Simulation summary

## Pb2SiGeN4 [P3m1], +1% biaxial strain parallel to (0001)
PET-OMat-S+D3(BJ) (machine-learned potential) results
strain energy per atom: 2.869 meV atom⁻¹
average in-plane stress (tensile positive): 2.863 GPa

## CaNaO2 [P4/mmm]
DFT (PBE) results
E_form: -1.79 eV/atom

## PtCu4Al2 [R3m], uniaxial [0001] strain of +0.8%
EAM (force field) results
cell volume per atom: 13.5 A^3/atom

## ScB4As5 [R3m]
GFN1-xTB (tight binding) results
cell volume per atom: 13.4 A^3/atom

## HfPtS4 [P2/m]
TPSS results
calculated minimum direct band gap: 0.996 eV

## AlSb [Pmmn], +1.6% (100) biaxial strain, out-of-plane dimension fixed
DFT (PBEsol) results
remark: without LO-TO splitting
highest phonon wavenumber at q = 0 (without LO–TO splitting): 202 cm⁻¹
experiment: unstrained AlSb (F-43m): highest zone-centre phonon = 319 cm⁻¹ (infrared reststrahlen reflectivity)

## Al3AsSb2 [P3m1]
PET-OMat-S (machine-learned potential) results
remark: without LO-TO splitting
highest phonon wavenumber at q = 0 (without LO–TO splitting): 348 cm⁻¹

## Bi2Sb2S3Se3 [R3m], uniaxial [1-100] strain of +0.5%
r2SCAN+D3(BJ) results
hole conductivity effective mass (directional harmonic mean): 0.342 mₑ

## Li2TaNbO6 [R3], -1% biaxial strain in the (0001) plane
DFT (PBEsol) results
cell volume per atom: 10.4 A^3/atom

## ordered Ge0.5Si0.5O2 [Pc]
PBE0@PBE results
calculated bandgap energy: 7.42 eV

## ordered Ta0.25Nb0.75P [C2], -1.5% biaxial strain parallel to (001)
HSEsol results
remark: doubtful: the step to a band edge, which was taken from another method's bands, may not hold here
calculated bandgap energy: 0.25 eV

## Co3Au [Pm-3m]
EAM (force field) results
remark: without LO-TO splitting
highest phonon wavenumber at q = 0 (without LO–TO splitting): 249 cm⁻¹

## CoRuGeSi [P21]
PET-OMat-S (machine-learned potential) results
bulk modulus B_0: 173 GPa

## KYS2 [R-3m], at 1 GPa
DFT (PBE) results
lattice parameter a: 4.020 Å
c lattice constant: 21.85 Å
crystal density: 3.131 g/cm^3
average nearest-neighbour interatomic distance: 2.858 Å
smallest first-neighbour distance of potassium: 3.169 Å
longest K bond length in the first coordination shell: 3.169 Å
experiment: KYS2 (R-3m) at ambient pressure: a = 4.022 Å (X-ray diffraction)

## NbW2MoS5Te3 [Pm], -3% biaxial strain in the (001) plane, other dimensions held
DFT-LDA results
electronic DOS in a window of about ±0.4 eV centered on the Fermi energy: 0.349 states/eV per atom
strain energy per atom: 24.62 meV atom⁻¹
average in-plane stress (tensile positive): -7.347 GPa

## Pb2ZrNbO6 [P4mm]
rSCAN results
remark: doubtful: it includes the strain energy of another functional's geometry
ΔE (vs. P4/mmm phase): -21.25 meV atom⁻¹